PBE run on rock-salt ScP (Fm-3m), at 16 GPa finished: density of states within about 0.2 eV of the Fermi level = 0.130 states/eV per atom
r2SCAN+D3(BJ) run on SnMo₃S₈ (P6̄m2, No. 187), +0.5% equibiaxial strain in (0001) finished: energy relative to the unstrained cell = 0.695 meV/atom, mean in-plane stress, positive in tension = 1.333 GPa
PBEsol run on Mo₂W (C2/m, No. 12), sheared by +1.8% between the [010] and [001] axes finished: calculated band gap = 0.00 eV
PBEsol+D3(BJ) run on SrBaO₂ (R3̄m, No. 166), -3% equibiaxial strain in (0001) finished: mean electron mass = 0.49 m_e
PBEsol run on LaScGa2O6 (I-42m) finished: mean electron mass = 1.62 m_e
PBE run on LiInO2 (I41/amd), -1.2% biaxial strain in the (001) plane finished: lattice constant a = 4.322 Å, lattice constant c = 9.747 Å, density = 5.608 g/cm³, mean distance to the nearest neighbour = 2.171 Å, shortest distance from Li to its first shell of neighbours = 2.171 Å, longest distance from Li to its first shell of neighbours = 2.171 Å; vs expt.: unstrained LiInO2 (I41/amd): a = 4.312, c = 9.342 Å (single crystal, diffraction)
AM05 run on MgGeO₃ (C2/m, No. 12) finished: calculated band gap = 2.70 eV; vs expt.: MgGeO3 (Pbca): optical gap = 5.68 eV (polycrystal, 295 K, diffuse reflectance)
MACE-MPA-0+D3(BJ) (machine-learned potential) run on NbBiLi₂O₆ (R3, No. 146), -2% equibiaxial strain in (101̄0) finished: energy relative to the unstrained cell = 6.278 meV/atom, mean in-plane stress, positive in tension = -4.505 GPa